Simulation summary

* Mn8Ni9Al18Bi (C2/m): r2SCAN volume 13.4 Å³/atom
* tetragonal CuInSiTe4 (#82), (102) face: r2SCAN+rVV10 surface energy γ 0.53 J/m²
* tetragonal Mg5TeSe4 (#119): r2SCAN net magnetization 0.00 μB per atom
* Ag2SnTeSe2 (Cmc21): a search for surface states (r2SCAN+rVV10) (remark: a narrow gap among heavy atoms, without spin-orbit coupling) calculated extent of unoccupied surface states into the band gap 0.00 eV, calculated band gap narrowing due to occupied surface states 0.00 eV, calculated energy range of the band gap covered by surface states 0.00 eV
* rock-salt InSb (Fm-3m), (210) surface: r2SCAN+rVV10 surface energy γ 0.56 J/m²
* trigonal SrSiTeO6 (#149): HSE06+D3 net magnetization 0.00 μB per atom
* Cd(C5H3O2N2)(N3) (P21/c): HSE06 calculated bandgap 3.28 eV
* orthorhombic Zn2GaO2N (#36): r2SCAN net magnetization 0.00 μB per atom
* Bi2Te3 (R-3m): HSE06+D3 calculated smallest direct band-gap energy E_g,dir 0.63 eV, calculated band gap in the presence of spin-orbit coupling 0.17 eV, volumetric mass density 8.21 g/cm3, formation energy with respect to competing phases -59 meV atom⁻¹ [observed: smallest direct gap 0.18 eV, band gap 0.15 eV (rhombohedral tetradymite, spectroscopy), density 7.8587 g/cm³ (slightly Bi-rich)]
* orthorhombic BiO(NO3) (#39): r2SCAN+D4 net magnetization 0.00 μB per atom
* NiAs-type NiTe, (11-20) face: r2SCAN (remark: on (11−20), next to Ni) r²SCAN barrier height E_b for dissociative chemisorption of gaseous CO2 1.925 eV, activation barrier E_a for CO2(ads) dissociation calculated with the r2SCAN functional 2.00 eV, r2SCAN TS energy for CO2 dissociation relative to the gas-phase molecule and clean surface 1.92 eV, CO2 dissociated-state energy with the fragments next to each other (r2SCAN meta-GGA) 1.28 eV
* M'-ErTaO4: r2SCAN (remark: 4f moments left out) net magnetization 0.00 μB per atom
* Ti4NbC4N (C2/m): r2SCAN enthalpy of formation -1.14 eV per atom
* tetragonal CuGa5Se8 (copper gallium selenide) (#111), (001) face: r2SCAN surface energy γ 0.26 J/m²
* orthorhombic La3InO6 (lanthanum indium oxide) (#36): r2SCAN, of the electrons alone, at long wavelengths refraction index 2.051, optical birefringence 0.060
* Ti3CO (C2/c): r2SCAN calculated bandgap 0.00 eV